Calculated properties

ZrSiTe, isolated sheet by r²SCAN (remark: doubtful: differences from other cells or methods may come from unequal k-meshes, smearings or other settings; without LO-TO splitting) -> highest-frequency Γ mode without LO–TO splitting 337 cm^-1
PdNiSi in F-43m by DFT-LDA (remark: without LO-TO splitting) -> highest-frequency Γ mode without LO–TO splitting 300 cm^-1
PtPdGa2 in P4/mmm, in the unit cell of PtNiGa2 by PET-OMat-S (machine-learned potential) (remark: without LO-TO splitting) -> highest-frequency Γ mode without LO–TO splitting 224 cm^-1
Pb2ZrRuO6 in P4/mmm by MACE-MPA-0 (machine-learned potential) (remark: without LO-TO splitting) -> highest-frequency Γ mode without LO–TO splitting 695 cm^-1
TiRh in Pm-3m, in the unit cell of FeRh by r²SCAN (remark: without LO-TO splitting) -> highest-frequency Γ mode without LO–TO splitting 246 cm^-1
rock-salt AgCl by PBE+D3(BJ) (remark: without LO-TO splitting) -> highest-frequency Γ mode without LO–TO splitting 117 cm^-1; vs observed: highest zone-centre phonon 105 cm⁻¹ (290 K, far-infrared reflection)
GeSi3 in R3m, under an applied pressure of 0.5 GPa by Tersoff (force field) (remark: without LO-TO splitting) -> highest-frequency Γ mode without LO–TO splitting 522 cm^-1; vs observed: Si0.75Ge0.25 (diamond-type random alloy, Fd-3m): highest zone-centre phonon 502 cm⁻¹ (film, 300 K, Raman scattering)
WMo in Cmmm, +1.6% (100) biaxial strain by CHGNet 0.3.0 (machine-learned potential) (remark: without LO-TO splitting) -> highest-frequency Γ mode without LO–TO splitting 143 cm^-1
Cr4AlN3 in P63/mmc by PET-OMat-S (machine-learned potential) (remark: without LO-TO splitting) -> highest-frequency Γ mode without LO–TO splitting 595 cm^-1
InLi7O4 in Pmmm by SevenNet-l3i5 (machine-learned potential) (remark: without LO-TO splitting) -> highest-frequency Γ mode without LO–TO splitting 902 cm^-1
NaLi5Bi2 in P3m1 by GGA-PBEsol (remark: without LO-TO splitting) -> highest-frequency Γ mode without LO–TO splitting 366 cm^-1
FeCo2CSn in P4/mmm by MACE-MPA-0 (machine-learned potential) (remark: without LO-TO splitting) -> highest-frequency Γ mode without LO–TO splitting 539 cm^-1